First-principles data

1. Ba3TaTi2O9 (P-3m1): MACE-MPA-0 (machine-learned potential) cell volume per atom 13.6 Å3/atom
2. C6H5NO3 (P21/m), pressure: 4 GPa: HSE06+D3 cell volume per atom 8.3 Å3/atom [experiment: C6H5NO3 (P21/m) at ambient pressure: volume 9.91 Å³/atom (125 K, diffraction)]
3. WCoNiCu (Pmmm): PBEsol frequency of the lowest Γ-point optical mode (negative values denote imaginary frequencies) 119.1 cm-1
4. MnCo2Pd (P3m1): PBEsol+SOC total magnetic moment per atom 1.78 Bohr magnetons per atom
5. Ta2Ag (Fmmm), using the Ta2Zn cell parameters: PET-MAD-S 1.6 (machine-learned potential) Hill-averaged shear modulus G_H 63.67 GPa, modulus of elasticity (Hill average) 172.6 GPa, ν_H 0.356, v_L (polycrystal) 4.268 km s⁻¹, transverse elastic wave velocity in the polycrystal 2.019 km s⁻¹, Debye temperature derived from elastic moduli 264.9 K
6. KRb5Ag2Br4 (C2/m): HSE06 a-axis length 8.639 Å, cell parameter along the b axis 15.11 Å, c-axis length 8.637 Å, density ρ 3.138 g cm⁻³, mean NN distance 3.465 Å, conventional-cell β 109.9 degrees
7. ZrIrSi (Pnma): vdW-DF2 ΔH_f -0.91 eV per atom
8. La2Pd4Pt2Al (C2/m): vdW-DF3-opt2 (remark: doubtful: it includes the strain energy of another functional's geometry) ΔH_f -0.91 eV per atom